PET-OMAD-S (machine-learned potential) gives Hg$_5$SSe$_4$ (space group R3m) a ΔE$_f$ of -0.19 eV/atom.
PBEsol predicts that Au$_2$CuNiSn$_2$ (space group Immm) (+0.75% [001] uniaxial strain) (remark: without LO-TO splitting) has a highest-frequency Γ mode without LO–TO splitting of 192 cm⁻¹.
revTPSS gives RuCuAl4 (space group R-3m) a mean atomic volume of 16.2 Å³ per atom.
HSE06 gives wurtzite MgTe a mean atomic volume of 33.7 Å³ per atom. Experimentally, it has a volume of 33.00 Å³/atom (diffraction).
r2SCAN+D3(BJ) gives Al$_4$GeO$_8$ (space group C2/m) a hole conductivity effective mass (directional harmonic mean) of 4.438 mₑ.
r2SCAN gives Hg$_4$S$_2$Te$_3$Zn (space group R3m) a mean atomic volume of 30.2 Å³ per atom.
r2SCAN predicts that Ba$_4$Cl$_3$I$_2$Sb (space group Cm) has a mean bond length at the I site for 3-fold coordination of 3.533 Å and a mean bond length at the Cl site for 3-fold coordination of 3.165 Å.
LDA predicts that ZrRhSi (space group Pnma) has an electronic DOS in a window of about ±0.4 eV centered on the Fermi energy of 0.641 states/eV per atom.
r2SCAN+D3(BJ) gives BaO$_3$ (space group Aea2) (pressurized to 7.5 GPa) a mean atomic volume of 14.8 Å³ per atom.
GW (G0W0@HSE06) gives SSe$_3$Sr$_4$ (space group P4/mmm) a calculated bandgap of 4.09 eV.
PET-OMAD-S (machine-learned potential) gives BeCd3S2Se2 (space group R3m) a lowest ω$_{opt}$(Γ) (< 0 if imaginary) of 29.37 cm⁻¹.
BEEF-vdW predicts that AgCd (space group R$\bar{3}$m) has an electronic DOS in a window of about ±0.2 eV centered on the Fermi energy of 0.295 states/eV per atom.
GW (G0W0@PBE) predicts that AgF$_2$H (space group P6$_3$/mmc) has a calculated bandgap of 4.86 eV.
PBEsol gives CdInPSe (space group R3m) a Debye temperature from elastic constants of 234.5 K.
LDA gives CoIr7 (space group Fm-3m) (remark: doubtful) a mean atomic volume of 13.5 Å³ per atom.
PET-OMAD-S (machine-learned potential) gives HgMgS$_3$Zn (space group Cm) a modulus of rigidity (Hill average) of 20.28 GPa, a VRH Young's modulus of 54.92 GPa, a ν$_{VRH}$ of 0.354, a polycrystalline longitudinal elastic wave velocity v$_l$ of 4.313 km/s, a polycrystalline shear wave velocity of 2.050 km/s and a Debye temperature from elastic constants of 244.4 K.
CHGNet 0.3.0 (machine-learned potential) predicts that O$_4$RuTa (space group Cmmm) has a mean atomic volume of 11.6 Å³ per atom.
r2SCAN+D3(BJ) predicts that CuSiO3 (space group Pmma) (+1% biaxial strain in the (001) plane) (remark: not the ground state) has a max. atomic spin moment m$_s$ of 0.723 μB, an E$_{strain}$ of 1.306 meV/atom and an average in-plane stress (tensile positive) of 1.848 GPa.
MACE-MPA-0 (machine-learned potential) predicts that Ge$_3$S$_2$Se$_3$Sn$_2$ (space group R3m) has a mean atomic volume of 24.5 Å³ per atom.
HSE06 predicts that Al$_2$GaLa$_3$Y$_3$Zn$_3$ (space group Imm2) has an electronic DOS in a window of about ±0.4 eV centered on the Fermi energy of 0.559 states/eV per atom and an E$_{mix}$ (ref. LaYZnAl and LaYZnGa, both F$\bar{4}$3m) of -1.023 meV/atom.
HSE06+D3(BJ) predicts that S$_2$Sb$_2$Se (space group R$\bar{3}$m) (pressurized to 3 GPa) has a mean atomic volume of 22.5 Å³ per atom.
PBEsol predicts that Ge (space group P4$_3$2$_1$2) has a bulk modulus K of 61 GPa. When Ge (P43212) is measured, the bulk modulus is 76 GPa (Ge-III, st12, pressure derivative fixed at 5, compression).
DD-r2SCANH predicts that BeO (space group P6$_3$/m) (pressurized to 3 GPa) has a calculated bandgap of 10.35 eV. In experiments on BeO (wurtzite, P63mc) at ambient pressure, the band gap is 10.59 eV.
r2SCAN+rVV10 predicts that VNiC (space group P-62m) has a ΔE$_f$ of -0.16 eV/atom.
HISS gives B$_2$Cr (space group P6$_3$/mmc) (remark: without LO-TO splitting) a highest-frequency Γ mode without LO–TO splitting of 1096 cm⁻¹.
BLYP gives AgLuO (space group P4/nmm) a ΔE$_f$ of -2.13 eV/atom.
r2SCAN predicts that MoNV (space group P3m1) (lattice fixed to that of TiVN) has a phonon contribution to the basal-plane electrical resistivity at 300 K of 27.83 μΩ·cm, a c-axis electron-phonon resistivity at 300 K of 21.90 μΩ·cm, a λ$_e$-ph of 1.057 and an average distance an electron travels between collisions at 300 K of 2.352 nm.
PET-OMat-S (machine-learned potential) predicts that O$_8$Sn$_2$TiV (space group Immm) (remark: without LO-TO splitting) has a highest-frequency Γ mode without LO–TO splitting of 739 cm⁻¹.
AM05 gives V6Mo3MnCr2 (space group Cmmm) an electronic DOS in a window of about ±0.4 eV centered on the Fermi energy of 0.767 states/eV per atom.
OFR2 gives S$_2$SeTeZr$_2$ (space group P3m1) (+1.5% (0001) biaxial strain) a calculated bandgap of 0.00 eV.
SevenNet-0 (machine-learned potential) predicts that FeRuSnZr (space group F$\bar{4}$3m) has a mean atomic volume of 16.3 Å³ per atom.
HSE06 predicts that SeTeZn$_2$ (space group R3m) (remark: doubtful: it includes the strain energy of another functional's geometry) has a relative total energy (P3m1 phase taken as zero) of -4.95 meV/atom.